DFT results

| Formula | Space group | System | experiment | Functional | Remark | Result |
|---|---|---|---|---|---|---|
| Ni-Pd compound NiPd | P4/nmm | - | - | PET-OMat-S (machine-learned potential) | without LO-TO splitting | top optical phonon 255 cm-1 |
| iridium cobalt silicide IrCo$_2$Si$_6$ | P$\bar{3}$m1 | - | - | LDA | - | density 6.744 g/cm³; mean distance to the nearest neighbour 2.276 Å; lattice constant a 3.790 Å; lattice constant c 9.471 Å; mean distance from the Ir site to its 8 nearest neighbours 2.430 Å |
| Rb2HgF4 | I4/mmm | at 0.5 GPa | - | HSE06@PBE | - | calculated smallest direct gap 5.311 eV |
| rock-salt CsF | Fm$\bar{3}$m | +1.5% biaxial strain in the (001) plane | unstrained CsF (Fm-3m): static permittivity = 7.27 (4.2 K) | PBEsol | - | static permittivity 10 |